DFT results

| compound | space group | system | method | remark | result | measured |
|---|---|---|---|---|---|---|
| YNbO4 | P2/c | (001) surface, film 10.6 angstroms in thickness | PBE0@PBE | - | calculated lowest direct bandgap 6.250 eV | bulk YNbO4 (C2/c): band gap = 4.4 eV (transmittance) |
| W2SSe3 | P3m1 | neutral W vacancy (next to 6 Se), 24-atom cell | optB88-vdW | doubtful: the moment doesn't fit the electron count, so bands are partly filled on this k-mesh | cell spin magnetic moment 0.752 μB; maximum local spin moment 0.097 μB | - |
| α-SnO | P4/nmm | two-dimensional structure, thickness of 4 layers | PBE+D3(BJ) | - | conduction band minimum below the vacuum level 3.92 eV | SnO (P4/nmm): electron affinity = 3.8 eV (printed film about 4 nm thick, UPS) |
| Ga3AlP2As2 | R3m | (11-20) surface, film 9.8 angstroms in thickness | r2SCAN | - | ionization potential (IP) 5.47 eV | - |
| SnC | P63mc | neutral Sn vacancy (site 2 of 2), 32-atom cell | r2SCAN | - | cell spin magnetic moment 2.057 μB; maximum local spin moment 0.401 μB | - |
| IrRhAl4 | I4/mmm | neutral N interstitial, 24-atom cell | PBE | - | largest displacement of a host atom 0.254 Å | - |
| Ga3Sn | Cm | Cd substituting for Ga (site 1 of 3), 1 in 24 | PBEsol | - | unit-cell parameter a 7.652 Å; length of lattice vector b 5.081 Å; c-axis length 4.507 Å; average distance from the dopant site to its 7 nearest neighbors 2.876 Å; relative change in volume per atom 0.826 % | - |
| NaLiTaNbO6 | R3 | - | HSE06@PBE | - | calculated Eg 5.08 eV | - |
| MgGa3 | P6_3/mmc | Cd_Mg center, sublattice concentration 1/6 | r2SCAN | doubtful | average distance from the dopant site to its 12 nearest neighbors 2.993 Å | - |
| fluorite-type Al2Cu | Fm-3m | neutral Al vacancy, 24-atom cell, Al-rich | PET-MAD-S 1.6 (machine-learned potential) | - | defect formation enthalpy ΔHf 2.17 eV | - |
| CoRh2Ir | Pmm2 | - | PET-OMat-S (machine-learned potential) | - | bulk modulus B 221 GPa | - |
| InAlP2 | Pmc21 | - | PBE | - | calculated maximum bandgap in the neighbourhood of the Fermi energy 1.524 eV; calculated energy separation between the highest filled and lowest empty states 1.524 eV | Al0.5In0.5P (alloy, F-43m): smallest direct gap = 2.61 eV (film, 6e+17 carriers per cm³, p-type cladding layer in laser structure, photoreflectance) |
| SnSi2Ge3N8 | Pm | - | revPBE | doubtful: it includes the strain energy of another functional's geometry | enthalpy of mixing ΔH_mix from the Pm end members Si3Ge3N8 and Sn3Ge3N8 64.22 meV/atom | - |
| VTaSe4 | P-6m2 | (0001) biaxial strain, ε∥ = -0.8% | PBE | - | mean density of states in a window of roughly ±0.4 eV centred on EF 0.543 states/eV per atom; spin polarisation of the electronic states near the Fermi level -14.44 %; maximum local spin moment 1.139 μB | - |
| NiPdSi2 | Pmn21 | (100) surface, 6.8 Å film | AM05 | - | mean density of states in a window of roughly ±0.2 eV centred on EF 0.380 states/eV per atom | - |
| RuIrO4 | P-42_1m | V_O^{×} center (next to 1 Ir and 2 Ru), supercell of 24 atoms | r2SCAN | - | mean radial shift ⟨Δr⟩ of the defect's first neighbours (negative if inward) -0.082 Å; largest displacement of a host atom 0.109 Å | - |
| zinc-blende AlAs | - | (110) surface, film 6.1 angstroms in thickness | r2SCAN | - | surface energy γ 0.92 J m⁻² | - |
| MgZn3Ge4Te12 | Pm | - | HSE06 | doubtful: it includes the strain energy of another functional's geometry | enthalpy of mixing ΔH_mix from the Pm end members MgGeTe3 and ZnGeTe3 1.107 meV/atom | - |
| Ni3Al4 | C2/m | (001) surface, film 13.6 angstroms in thickness | PBEsol | - | surface energy γ 1.62 J m⁻² | - |
| InGa3P4 | Cm | - | PBE | - | mean interatomic distance between gallium and its 4 nearest neighbouring atoms 2.406 Å | - |
| AuPdSn2 | P-3m1 | Ga substituting for Pd, 1 in 9 | PBE | - | unit-cell parameter a 4.264 Å; c-axis length 5.669 Å; average distance from the dopant site to its 8 nearest neighbors 2.849 Å; relative change in volume per atom 1.099 % | - |
| MgRh2O4 | I41/amd | Cr substituting for Rh, 1 in 8 | HSE06 | - | calculated maximum bandgap in the neighbourhood of the Fermi energy 3.081 eV; calculated energy separation between the highest filled and lowest empty states 3.081 eV; cell spin magnetic moment 3 μB; maximum local spin moment 2.906 μB | - |
| Si3Ge2Sn | Imm2 | (100) surface, H-terminated 6.1 Å slab | HSE06 | - | calculated lowest direct bandgap 1.793 eV | - |
| Sc2CO | P-6m2 | (11-20) surface, film 5.7 angstroms in thickness | PBEsol | - | surface energy γ 1.32 J m⁻² | - |
| Zn3NiTiSiO8 | R3m | - | PBE | doubtful: it includes the strain energy of another functional's geometry | enthalpy of formation -1.85 eV atom⁻¹ | - |
| MoRe | R-3m | - | LDA | doubtful: it includes the strain energy of another functional's geometry | enthalpy of formation 0.25 eV atom⁻¹ | - |
| LaAl2Pb2 | P-3m1 | neutral Al-on-Pb antisite, 30-atom cell | PBE | - | mean radial shift ⟨Δr⟩ of the defect's first neighbours (negative if inward) -0.318 Å; largest displacement of a host atom 0.657 Å | - |
| TaNbC2 | P4/mmm | - | PBE | - | mean density of states in a window of roughly ±0.4 eV centred on EF 0.330 states/eV per atom | - |
| MoSSe | P6_3mc | two-dimensional structure, 1 ML | optB88-vdW | doubtful | electron effective mass 0.55 m0 | - |
| Pt3SSe5 | Cm | two-dimensional structure, 1 ML | optB86b-vdW | doubtful | conduction band minimum below the vacuum level 4.64 eV | - |
| NaAlSi | P4/nmm | Ge_Si center, sublattice concentration 1/8 | r2SCAN | - | unit-cell parameter a 4.111 Å; c-axis length 7.310 Å; average distance from the dopant site to its 4 nearest neighbors 2.598 Å; relative change in volume per atom 0.280 % | - |
| Ge3Si3N8 | P-6 | O_N center (next to 3 Si), sublattice concentration 1/16 | PBE | - | calculated maximum bandgap in the neighbourhood of the Fermi energy 2.284 eV; calculated energy separation between the highest filled and lowest empty states 0.000 eV | - |